Computed values

Q: What does LDA give for Mg₂SiO₄ (space group #139)?
A: The computed smallest direct gap is 4.337 eV.
In the lab, Mg2SiO4 (forsterite, Pnma) shows a band gap of 7.8 eV.

Q: What does MACE-MPA-0 (machine-learned potential) give for MoRuSi (space group F-43m)?
A: The energy of formation is -0.2 eV/atom.

Task: estimate the GFN1-xTB (tight binding) result for an atomically thin sheet of MoWSe₄.
Answer: mean in-plane Young's modulus of the sheet 90.12 N/m

Task: estimate the PBEsol result for rock-salt VC (space group Fm-3m).
Answer: volume 9 Å³/atom
Measurements on VC (Fm-3m) find a volume of 9.14 Å³/atom (diffraction).

Task: estimate the LDA result for Ge₃N₄ (space group #159) (-2% isotropic strain within the (0001) plane).
Answer: mean electron mass 0.29 m_e

Task: estimate the PBEsol result for Co₂IrTa (space group #123).
Answer: lattice constant a 3.721 Å, lattice constant c 3.666 Å, density 16.06 g/cm³, mean distance to the nearest neighbour 2.612 Å, shortest distance from Co to its first shell of neighbours 2.612 Å and longest distance from Co to its first shell of neighbours 2.631 Å

Q: What does PBEsol give for Na₄Br₃Cl (space group #221) ((001) biaxial strain, ε_∥ = +2%, ε_⊥ = 0)?
A: The mean electron mass is 0.33 m_e.

Task: estimate the PBE result for wurtzite AlAs (space group P63mc) (on the lattice of GaAs).
Answer: lowest optical phonon at the zone centre (negative if imaginary) 72.29 cm⁻¹

Task: estimate the PBEsol result for Zr₂CaSrO₆ (space group #65) (remark: doubtful: it includes the strain energy of another functional's geometry).
Answer: energy of formation -3.3 eV/atom

Task: estimate the PBEsol result for Ga₂SrS₄ (space group #66).
Answer: computed smallest direct gap 2.682 eV

Task: estimate the B3LYP result for anatase TiO₂ (+2% isotropic strain within the (001) plane).
Answer: computed smallest direct gap 4.139 eV
In experiments on unstrained TiO2 (anatase, I41/amd), the smallest direct gap is 3.98 eV (experiment quoted from earlier work).

Task: estimate the r²SCAN result for Sb₅Sn (space group #155) (using the Au₅Sn cell parameters).
Answer: density of states within about 0.2 eV of the Fermi level 0.445 states/eV per atom

Q: What does PBEsol give for Pb₂ScPS₆ (space group #225)?
A: The energy of formation is -0.5 eV/atom.

Q: What does SevenNet-l3i5 (machine-learned potential) give for CuCr2Se4 (space group Fd-3m)?
A: The volume is 20 Å³/atom.
In experiments on it, the volume is 19.72 Å³/atom (293 K, diffraction).

Q: What does revPBE give for zinc-blende GaAs (-3% [111] uniaxial strain)?
A: The volume is 24 Å³/atom.
In experiments on unstrained GaAs (F-43m), the volume is 22.59 Å³/atom (diffraction).

Q: What does PW91 give for FeMnGe (space group P63/mmc)?
A: The net moment is 1.5 μB/atom.

Task: estimate the GW (G₀W₀@PBEsol) result for Nb₂O₅ (space group #139).
Answer: computed smallest direct gap 2.296 eV
When Nb2O5 (orthorhombic, Pbam) is measured, the band gap is 3.5 eV.

Task: estimate the PBEsol result for Cr₅B₂Si (space group #140).
Answer: density of states within about 0.4 eV of the Fermi level 0.987 states/eV per atom

Task: estimate the PBEsol result for SnTi₃O₄ (space group #44).
Answer: lattice constant a 2.803 Å, lattice constant b 12.38 Å, lattice constant c 5.215 Å, density 5.986 g/cm³ and mean distance to the nearest neighbour 2.103 Å

Q: What does LDA give for an atomically thin sheet of Ga₂SeS?
A: The lowest optical phonon at the zone centre (negative if imaginary) is 61.92 cm⁻¹.

Task: estimate the PBE result for Cu₂ClBr (space group #38).
Answer: energy of formation -0.2 eV/atom

Task: estimate the MACE-MPA-0 (machine-learned potential) result for TiZrSi₂ (space group #25).
Answer: volume 17 Å³/atom

Task: estimate the r²SCAN result for 8H-SiC (-1.5% [0001] uniaxial strain).
Answer: mean transverse strain 0.133 %

Task: estimate the PBE result for Si3N4 (space group I-43d) (on the lattice of Ge3N4) (remark: without LO-TO splitting).
Answer: top optical phonon 715 cm-1
When unstrained Si3N4 (P63/m) is measured, the highest zone-centre phonon is 1047 cm⁻¹ (Raman).